{"compound": "rock-salt TiN", "space_group": "Fm-3m", "system": "+2% biaxial strain in the (111) plane, other dimensions held", "method": "hybrid DFT (HSE06)", "density of states N(E) averaged over approximately EF ± 0.2 eV [states/eV per atom]": 0.339, "mean carrier speed at the Fermi energy [10⁵ m/s]": 8.825, "ΔE vs. the undeformed cell [meV per atom]": 16.87, "mean in-plane normal stress in the tension-positive convention [GPa]": 13.79}
{"compound": "AgInGa4TeS3Se4", "space_group": "Cm, No. 8", "method": "DFT (r2SCAN)", "volume [Å³/atom]": 25.4}
{"compound": "Heusler MnCo2Sn", "system": "+1.5% equibiaxial strain in (001)", "method": "PBEsol+SOC", "density of states N(E) averaged over approximately EF ± 0.2 eV [states/eV per atom]": 0.350, "maximum local spin moment [Bohr magnetons]": 3.186, "maximum absolute local orbital moment [Bohr magnetons]": 0.036, "experimental value": "unstrained MnCo2Sn (L2_1, Fm-3m): ordered moment 4 μB (for Mn)"}
{"compound": "NiCu2Ag", "space_group": "P2/m, No. 10", "method": "PET-OMat-S (machine-learned potential)", "polycrystalline shear wave velocity [km s⁻¹]": 2.277, "elastic-constant Debye temperature TD [K]": 323.6}
{"compound": "MgTe (magnesium telluride)", "space_group": "P42/mnm, No. 136", "method": "DFT-PBEsol", "lowest q = 0 optical phonon frequency ν_opt (minus sign if imaginary) [1/cm]": 12.51}
{"compound": "MgCuP", "space_group": "P63mc, No. 186", "method": "DFT (LDA)", "heat of formation [eV/atom]": -0.44}
{"compound": "HfAlC2", "space_group": "P4/mmm", "system": "+2.4% uniaxial strain along [001]", "method": "DFT-PBEsol", "density of states N(E) averaged over approximately EF ± 0.2 eV [states/eV per atom]": 0.599, "mean carrier speed at the Fermi energy [10⁵ m/s]": 4.367, "ΔE vs. the undeformed cell [meV per atom]": 5.503, "uniaxial stress (tension positive) [GPa]": 6.844}
{"compound": "HfPtGa2", "space_group": "Cmcm", "method": "MACE-MPA-0 (machine-learned potential)", "elastic-constant Debye temperature TD [K]": 279.6}
{"compound": "anti-ReO3 cuprous nitride", "system": "+3% [111] uniaxial strain", "method": "DFT (LDA)", "theoretical minimum direct band gap [eV]": 0.487, "experimental value": "Cu3N (cubic anti-ReO3, Pm-3m): smallest direct gap 1.68 eV (film, 300 K, FTIR transmission and reflection)"}
{"compound": "Nb3Au2", "space_group": "I4/mmm, No. 139", "system": "+1.5% [100] uniaxial strain", "method": "DFT (r2SCAN)", "volume [Å³/atom]": 17.8, "experimental value": "unstrained Nb3Au2 (I4/mmm): volume 17.34 Å³/atom (diffraction)"}
{"compound": "TaNbAsP3", "space_group": "Cm, No. 8", "method": "DFT (r2SCAN)", "volume [Å³/atom]": 16.6}
{"compound": "BaCuSeF", "space_group": "P4/nmm, No. 129", "method": "SG4", "volume [Å³/atom]": 19.6}
{"compound": "LaTi2Rh2", "space_group": "Fmmm, No. 69", "method": "mBEEF", "density of states N(E) averaged over approximately EF ± 0.4 eV [states/eV per atom]": 0.873}
{"compound": "CuAlF6", "space_group": "R-3, No. 148", "method": "DFT (r2SCAN)", "unit-cell edge length a [Å]": 4.801, "unit-cell parameter c [Å]": 12.78, "calculated density [g/cm^3]": 3.993, "average nearest-neighbor distance [Å]": 1.818}
{"compound": "LaScMo10", "space_group": "I4/mmm, No. 139", "method": "DFT-PBEsol", "density of states N(E) averaged over approximately EF ± 0.4 eV [states/eV per atom]": 0.739, "G_Hill [GPa]": 81.30, "E_Hill [GPa]": 211.7, "ω_max(Γ) of the simulation cell [1/cm]": 258.1, "mixing enthalpy with respect to P4/mmm ScMo5 and P4/mmm LaMo5 [meV per atom]": 5.102, "isotropic Poisson ratio (VRH)": 0.302}
{"compound": "Ba3Sr3Se2Te4", "space_group": "C2, No. 5", "method": "PET-OMat-S (machine-learned potential)", "heat of formation [eV/atom]": -1.84}
{"compound": "ZrTiSnSe6", "space_group": "P3m1, No. 156", "system": "+1% [0001] uniaxial strain", "method": "HSE06+D3", "theoretical minimum direct band gap [eV]": 0.924, "ΔE vs. the undeformed cell [meV per atom]": 0.124, "uniaxial stress (tension positive) [GPa]": 0.211}
{"compound": "Ta2SiGe3", "space_group": "P3m1", "method": "WC", "density of states N(E) averaged over approximately EF ± 0.2 eV [states/eV per atom]": 0.770}
{"compound": "Pd4S", "space_group": "P-421c", "system": "+3.6% uniaxial strain along [100]", "method": "HSE03", "volume [Å³/atom]": 15.1}
{"compound": "HfTaNb", "space_group": "Imma", "method": "DFT-PBEsol", "theoretical band gap [eV]": 0.00}
{"compound": "PtPd2", "space_group": "P-3m1, No. 164", "system": "+3% equibiaxial strain in (0001)", "method": "hybrid DFT (HSE06)", "density of states N(E) averaged over approximately EF ± 0.2 eV [states/eV per atom]": 1.109, "mean carrier speed at the Fermi energy [10⁵ m/s]": 4.264, "ΔE vs. the undeformed cell [meV per atom]": 18.78, "mean in-plane normal stress in the tension-positive convention [GPa]": 6.481}
{"compound": "Ti6MoAlC4", "space_group": "P-6m2", "method": "DFT (r2SCAN)", "volume [Å³/atom]": 12.5}
{"compound": "Ti4GaC2P", "space_group": "P-6m2, No. 187", "method": "HISS", "theoretical band gap [eV]": 0.00}
{"compound": "Mo2Mn3Si", "space_group": "R-3m, No. 166", "method": "DFT (r2SCAN)", "remark": "without LO-TO splitting", "highest Γ-point phonon frequency [1/cm]": 525}